Simulation summary

* Nb₇Co₆ μ phase, +1% uniaxial deformation along [0001], cell otherwise fixed: MS2 calculated band-gap energy 0.0 eV
* TiGeSiO₆ (P2), uniaxially strained by -2.4% along [001]: MACE-MPA-0 (machine-learned potential) atomic volume 17 Å³/atom
* AlB₃N₃P (Pmm2): HSE06@PBE calculated Eg (direct) 2.365 eV
* ordered In₀.₅Ga₀.₅S (P6₃mc): vdW-DF-cx calculated Eg (direct) 0.955 eV
* ordered Ta₀.₅Nb₀.₅P (Imm2): PBE mass density 8.735 g/cm3, ⟨dNN⟩ 2.542 Å, lattice parameter along the a axis 3.322 Å, lattice parameter b 6.678 Å, length of lattice vector c 5.755 Å, average distance from the P site to its 6 nearest neighbors 2.543 Å
* B3 magnesium oxide, keeping the ZnO lattice: HSE06 calculated band-gap energy 5.3 eV [lab value: unstrained MgO (magnesia, Fm-3m): band gap 7.8 eV]
* SnGeSi₂O₈ (P1): PBEsol (remark: doubtful) hole effective mass (harmonic mean over directions) 3.247 m₀
* V₃TaNb₂C₆ (P6̄), shear strain of +2.4% between the [112̄0] and [11̄00] directions: r²SCAN near-Fermi-level density of states (DOS, window half-width ≈ 0.4 eV) 0.464 states/eV per atom
* Sc₂AgGeN₄ (P6̄m2): vdW-DF-C09 (remark: doubtful) near-Fermi-level density of states (DOS, window half-width ≈ 0.2 eV) 0.204 states/eV per atom
* Al₃AsSe₃ (R3m): r²SCAN ΔEf 0.0 eV atom⁻¹
* Li₂AgBi (Pm3̄m): RPBE (remark: doubtful: it includes the strain energy of another functional's geometry) ΔEf -0.2 eV atom⁻¹
* GeO2 (Pccn): r²SCAN electron effective mass 0.40 m₀
* ordered Sn₁.₅Ge₁.₅N₄ (R3̄m), under biaxial strain of +2.25% in the (0001) plane, other dimensions fixed: SevenNet-0 (machine-learned potential) strain energy per atom 14.53 meV/atom, mean in-plane stress σ∥ (positive = tensile) 8.135 GPa
* RbTl₂Bi (Fm3̄m), (001)-plane biaxial strain: +1.6%: LDA atomic volume 32 Å³/atom
* In₆AlAs₄Sb₃ (Imm2), (001)-plane biaxial strain: -1%: PBE+D3(BJ) strain energy per atom 1.297 meV/atom, mean in-plane stress σ∥ (positive = tensile) -0.685 GPa
* Sr₂HfTiO₆ (Amm2), (001)-plane biaxial strain: -1%: SevenNet-0 (machine-learned potential) atomic volume 13 Å³/atom
* fcc gold: PET-OMAD-S (machine-learned potential) atomic volume 17 Å³/atom [lab value: volume 16.88 Å³/atom (293 K, diffraction)]
* K₃BiNb₂O₉ (P4mm), (001)-plane biaxial strain: +2.4%: PBE calculated band-gap energy 0.0 eV
* Rb₃Mn₂F₉ (P6₃/mmc): PBE+U lattice parameter along the a axis 6.136 Å, length of lattice vector c 15.15 Å
* CsRbBr2 (R-3m): PET-MAD-S 1.6 (machine-learned potential) elastic tensor component C44 10.36 GPa, Poisson's ratio (Hill) 0.264, aggregate compressional wave velocity VP 2.399 km s⁻¹, transverse sound velocity vt of the polycrystalline aggregate 1.358 km s⁻¹, θD from elastic constants 126.3 K
* NaSnP (P6₃mc), (101̄0)-plane biaxial strain: +3%: r²SCAN lowest zone-center optical phonon frequency (negative if imaginary) 27.83 cm-1, one-third of the trace of the high-frequency dielectric tensor 8.971, static refractive index n(0) averaged over directions 2.995
* HfSi₃O₈ (Cmmm): PBE calculated Eg (direct) 3.351 eV
* Ge4Te3Se (R3m): PBEsol lattice parameter along the a axis 8.229 Å, length of lattice vector c 10.41 Å, mass density 6.138 g/cm3, ⟨dNN⟩ 2.727 Å
* Fe₃PtNi₈ (Pmmm), (100)-plane biaxial strain: -1.5%: PBEsol atomic volume 11 Å³/atom